First-principles data

(100)-oriented monoclinic Au₂GaIn surface (P2₁/m) / DFT (r2SCAN) / workfunction 4.29 eV
φ-AgIn2 (I4/mcm) / DFT (r2SCAN) / formation enthalpy -0.04 eV per atom
orthorhombic CdMg₁₅S₈Se₈ (Fmm2) / r²SCANh / net magnetization 0.00 μB/atom
(100)-oriented monoclinic C₃TaTi₅ surface (C2/m) / DFT (r2SCAN) / surface energy per unit area 2.10 J/m2
triclinic AsNi₂O₆Sb (P1̄) / r²SCAN+U+rVV10 / G-modulus 74 GPa / E 186 GPa
cubic K₂Te (Fm3̄m) / DFT (r2SCAN) / formation enthalpy -1.23 eV per atom
L12 Al₃Sc (Pm3̄m) / r²SCAN+rVV10 / G-modulus 81 GPa / E 189 GPa; vs measured: shear modulus 68.4 GPa (polycrystal, ultrasonic pulse echo), Young's modulus 166 GPa (295 K)
ilmenite-type O₃SbTl (R3̄) / the Bethe-Salpeter equation (on r²SCAN's bands) / BSE binding energy of the lowest singlet exciton 0.390 eV / energy separation from S_1 to the first bright excitonic state 0.000 meV / energy spacing from the lowest singlet exciton (S_1) to the first nondark one 0.000 meV / total oscillator strength of the lowest bright exciton 0.53 per nm³ / oscillator strength of the first bright exciton along its strongest polarization direction 1.6 per nm³ / energy of the lowest singlet exciton relative to the lowest triplet 82.9 meV
hexagonal AlInSe₃ (P6₁) / the study of doping limits (r²SCAN, against HSE06's band edges) / n-type dopability limit below the conduction-band minimum (CBM) 0.08 eV / p-type Fermi level limit above E_v 0.52 eV / min(n-type doping limit below CBM, p-type doping limit above VBM) 0.08 eV
monoclinic CuPt₃Sc₄ (Pm) / DFT (r2SCAN) / theoretical density 9.36 g/cm³ / energy above the convex hull of competing phases 19 meV atom⁻¹ / cohesive energy per atom 5.70 eV per atom / electronic DOS g(E_F) 0.59 per eV per atom
orthorhombic CsF₅Te (Pnma) / r²SCAN+rVV10 / theoretical density 4.47 g/cm³ / energy above the convex hull of competing phases -48 meV atom⁻¹ / cohesive energy per atom 3.73 eV per atom; vs measured: density 4.12 g/cm³ (orthorhombic, single crystal, measured density)
monoclinic Mg₁₅S₈SnTe₈ (C2) / HSEsol / net magnetization 0.00 μB/atom
chalcopyrite As₂MgSn / an optimally tuned hybrid with spin-orbit coupling / calculated bandgap 1.28 eV
hexagonal AlHf₄N₃ (P6₃/mmc), pH: 7 / a Pourbaix diagram (r²SCAN, with tabulated energies of ions and oxides) / aqueous decomposition free energy ΔG_pbx at 1.23 V and pH 7 5.51 eV per atom / dissolved plus gaseous atom fraction on an O- and H-free basis (pH = 7, E = 1.23 V) 38 % / V(O-containing solid products)/V(parent) at pH 7, E = 1.23 V 1.7
TiZn8Si7Sb16 (I-4) / HSEsol / cell volume per atom 27.0 Å³ per atom
Zn12Ti23SiO60 (Cm), no spin / DFT (r2SCAN) / cell volume per atom 13.1 Å³ per atom